CdZnGe2P3As [P1]
functional: DFT-PBEsol
threshold energy for strong absorption (10 per micrometer): 1.605 eV
R at 589 nm: 42.38 %
optical constant n at 589 nm: 4.184
optical constant k at λ = 589 nm: 1.474
optical constant n at 193 nm: 1.314
optical constant k at λ = 193 nm: 2.555

HfMo2VN4 [Cm]
functional: hybrid DFT (HSE06)
remark: doubtful: it includes the strain energy of another functional's geometry
formation enthalpy: -0.77 eV per atom

PtLa4SeS2 [Cmmm]
functional: hybrid DFT (HSE06)
remark: doubtful: it includes the strain energy of another functional's geometry
E − E(P2/m ordering): -5.113 meV/atom

MgIrRhAl [F-43m], +2% biaxial strain in the (001) plane
functional: DFT-PBEsol
theoretical bandgap: 0.00 eV

Fe6SiC2F6 [P-31m]
functional: DFT (LDA)
magnetic moment: 1.01 μB/atom

CdBiSeS [R3m]
functional: DFT-PBEsol
electronic DOS in a window of about ±0.2 eV centered on the Fermi energy: 0.554 states/eV per atom

GaHgInF6 [P312]
functional: vdW-DF-cx
theoretical direct band gap: 1.441 eV

IrBaK2O5 [Immm], at 2 GPa
functional: r²SCAN-L
electronic DOS in a window of about ±0.2 eV centered on the Fermi energy: 0.731 states/eV per atom

beta-PbO [Pbcm]
functional: hybrid DFT (HSE06)
theoretical bandgap: 2.95 eV
measured: band gap 2.7 eV (at an unstated temperature)

ZnCuNiY [R3m], +1% uniaxial strain along [11-20]
functional: CHGNet 0.3.0 (machine-learned potential)
E(ε) − E(0): 0.305 meV/atom
σ_uniaxial (tensile > 0): 0.596 GPa

Ba3P2O2S6 [P-3m1]
functional: DFT (r2SCAN)
cell length a: 6.877 Å
lattice parameter c: 7.829 Å
crystal density: 3.616 g/cc
average nearest-neighbour interatomic distance: 2.055 Å

RhMo [P4/mmm], -2.4% biaxial strain in the (001) plane
functional: PBEsol+SOC
electronic DOS in a window of about ±0.2 eV centered on the Fermi energy: 0.583 states/eV per atom
mean magnitude of the group velocity on the Fermi surface: 6.877 10⁵ m/s

BiMn2Na3O6 [C2/m], at 5 GPa
functional: hybrid DFT (HSE06)
magnetic moment: 0.00 μB/atom

PtIr3Ba2 [C2/m]
functional: PET-OMat-S (machine-learned potential)
compression modulus: 115 GPa

ZrNa2Cs2Se4 [C222]
functional: DFT-PBEsol
remark: doubtful
CBM effective mass: 0.50 m0

1T-HfTe2 [P-3m1], -2.4% biaxial strain in the (0001) plane
functional: rev-vdW-DF2
cell volume per atom: 28.9 Å³ per atom

AuCuV10 [C2/m], +1.5% shear strain between [010] and [100]
functional: PET-OMat-S (machine-learned potential)
E(ε) − E(0): 0.594 meV/atom
tangential stress: 0.956 GPa

PdMn3Ti4 [P4/mmm], -1.6% uniaxial strain along [110]
functional: DFT-PBEsol
magnetic moment: 0.05 μB/atom

Cu3Ta [Fm-3m]
functional: PBEsol+SOC
theoretical bandgap: 0.00 eV

Al2InB2As5 [C2], Cm order with 53% unlike pairs
functional: hybrid DFT (HSE06)
cell volume per atom: 19.6 Å³ per atom

NiPt2Ti3 [P21/m]
functional: SevenNet-0 (machine-learned potential)
compression modulus: 158 GPa

Mo2Re2FeCoGa2 [P-4m2]
functional: DFT-PBEsol
formation enthalpy: 0.04 eV per atom

Sc4AsSb2Bi [P2/m]
functional: DFT-PBEsol
electronic DOS in a window of about ±0.2 eV centered on the Fermi energy: 0.192 states/eV per atom

Mo3WS6Se2 [Imm2]
functional: GFN1-xTB (tight binding)
remark: doubtful: it relaxed to a cell whose proportions differ from the given one's by over 8%
hole effective mass (harmonic mean over directions): 1.221 m0

Al5W [R32], -2% biaxial strain in the (10-10) plane
functional: LDA+SOC
electronic DOS in a window of about ±0.2 eV centered on the Fermi energy: 0.245 states/eV per atom
E(ε) − E(0): 11.51 meV/atom
average in-plane stress (tensile positive): -6.258 GPa

Pd5Mo [P-62m]
functional: SevenNet-l3i5 (machine-learned potential)
cell volume per atom: 15.2 Å³ per atom

ZrTe3Se [Ama2]
functional: mTASK
electronic DOS in a window of about ±0.2 eV centered on the Fermi energy: 0.089 states/eV per atom

InWO4 [P-3m1], -2% biaxial strain in the (10-10) plane
functional: PET-OMat-S (machine-learned potential)
cell volume per atom: 18.9 Å³ per atom

MoAg2 [Immm]
functional: r²SCAN+D3(BJ)
theoretical bandgap: 0.00 eV

GaZnLa [P63/mmc]
functional: r²SCAN+D3(BJ)
formation enthalpy: -0.60 eV per atom

Zr3TiSiGe [P-6m2]
functional: MACE-MPA-0 (machine-learned potential)
VRH shear modulus G: 54.01 GPa
Young's modulus E in the Hill approximation: 142.7 GPa
elastic constant C11: 206.3 GPa
elastic constant C12: 129.1 GPa
elastic constant C13: 71.45 GPa
elastic constant C33: 237.8 GPa

V10SrO15 [Cmce]
functional: DFT (r2SCAN)
magnetic moment: 0.54 μB/atom